Benchmark for monoclinic double perovskite Sr2NiTeO6

Density: calculated: r²SCAN 6.15 g/cm³; HSE06 6.14 g/cm³; GGA-PBEsol 6.216 g/cm³; r2SCAN+U 6.12 g/cm³ | lab: 6.15 g/cm³ (monoclinic distorted perovskite, X-ray density, X-ray diffraction)
Band gap: calculated: GGA-PBE 0.56 eV; HSE06 3.82 eV; r²SCAN 1.71 eV; GGA-PBEsol 0.39 eV; r2SCAN+U 2.96 eV | lab: 3.97 eV (optical gap, at room temperature, by diffuse reflectance, on a powder)
Néel temperature: calculated: r2SCAN+U 23 K | lab: 35 K (monoclinic double perovskite, powder)
Highest zone-center phonon (calculated without LO-TO splitting): calculated: r2SCAN+U 744 cm⁻¹ | lab: 762 cm⁻¹ (powder, Raman)
Volume: calculated: HSE06 12.37 Å³/atom; r²SCAN 12.36 Å³/atom; r2SCAN+U 12.42 Å³/atom; GGA-PBEsol 12.22 Å³/atom; PET-OMat-S (machine-learned potential) 12.87 Å³/atom | lab: 12.33 Å³/atom (diffraction); 12.34 Å³/atom (diffraction)